Computed values

* orthorhombic ordered Sn$_{0.5}$Si$_{0.5}$ in Pmma: DFT (PBEsol) density of states within about 0.2 eV of the Fermi energy 0.138 states/eV per atom
* wurtzite AlSb in P63mc, (10-10) surface, 11.3 Å film: PBE0@PBE calculated minimum direct band gap 2.278 eV [expt.: bulk AlSb (F-43m): smallest direct gap = 2.21 eV (298 K)]
* trigonal Ti$_3$Ta$_3$C$_4$Si$_2$ in P3m1, neutral Si self-interstitial, 48-atom cell, from the pure elements: MACE-MPA-0 (machine-learned potential) formation energy E$_f$ 1.29 eV
* cubic intermetallic VZn$_3$ in Pm$\bar{3}$m: DFT (PBEsol) density of states within about 0.4 eV of the Fermi energy 0.498 states/eV per atom
* hexagonal ordered Ta$_{0.5}$Nb$_{0.5}$S$_2$ in P6$_3$/mmc, neutral Ta monovacancy, 36-atom cell: rev-vdW-DF2 density of states within about 0.4 eV of the Fermi energy 0.525 states/eV per atom
* InAlSb2 in P3m1, (11-20) surface, 6.7 Å film: optB88-vdW ionization potential 5.03 eV
* monoclinic HfO$_2$(010) surface, 10.4 Å film: HSE06@PBE calculated bandgap 3.31 eV [expt.: bulk HfO2 (monoclinic, P21/c): band gap = 5.7 eV]
* BiSb3Se3Te3 in Cm, sheet, 2 layers: PBE+D3(BJ) energy of cleavage 0.43 J/m²
* trigonal ordered InTe$_{0.5}$Se$_{0.5}$ in P3m1, nanosheet, 3 layers: HSE06@PBE calculated bandgap 1.16 eV
* InGaSe2 in R3m, sheet, 2 layers: r²SCAN+D3(BJ) (remark: doubtful) ionization potential 5.59 eV
* monoclinic ordered BeBr$_{1.5}$Cl$_{0.5}$ in Cm: rev-vdW-DF2 K$_0$ 12 GPa
* nickeline (NiAs) in P6$_3$/mmc, (11$\bar{2}$0)-oriented surface, 7.2 Å film: DFT (r2SCAN) work function φ 5.07 eV
* NiCuSb2 in P-3m1, (11-20) surface, 4.0 Å film: DFT (PBEsol) work function φ 4.33 eV
* Sc2Pt3Si2, (010) film, about 9 Å thick: DFT (PBEsol) calculated bandgap 0.00 eV
* hexagonal intermetallic Mn$_3$Sn in P6$_3$/mmc: DFT (PBEsol) magnetic moment 1.25 μB per atom
* β-HgS in F-43m: DFT-LDA volume per atom 24.8 Å^3/atom [expt.: volume = 25.05 Å³/atom (diffraction)]
* monoclinic MoAs$_2$ (molybdenum arsenide) in C2/m, (100)-oriented surface, 15.8 Å film: DFT-LDA (remark: doubtful: it includes the strain energy of another functional's geometry) surface energy 1.51 J/m²
* tetragonal Cs$_2$SnI$_4$Cl$_2$ in I4/mmm: PET-OMat-S (machine-learned potential) E$_f$ -1.26 eV/atom
* monoclinic TaSb$_2$ (tantalum antimonide) in C2/m, (001)-oriented surface, 21.4 Å film: SevenNet-0 (machine-learned potential) surface energy 1.33 J/m²
* SnSi4C5 in R3m, neutral Cu interstitial, 30-atom cell, from the pure elements: MACE-MPA-0 (machine-learned potential) formation energy E$_f$ 3.84 eV
* cubic intermetallic Mg$_2$Pb in Fm$\bar{3}$m: PW91 (remark: doubtful) density of states within about 0.2 eV of the Fermi energy 0.104 states/eV per atom
* CdO in F-43m, (110) surface, 9.0 Å film: DFT (PBEsol) CBM depth below vacuum 5.23 eV
* spinel CdGa2O4 in Fd-3m, neutral Ga vacancy, 28-atom cell: DFT (PBE) net magnetic moment of the simulation cell (spin only) 2.998 μB, max. atomic spin moment m$_s$ 0.364 μB
* tetragonal LuNi$_2$B$_2$C(100) surface in I4/mmm, 5.1 Å film: DFT (PBEsol) work function φ 4.01 eV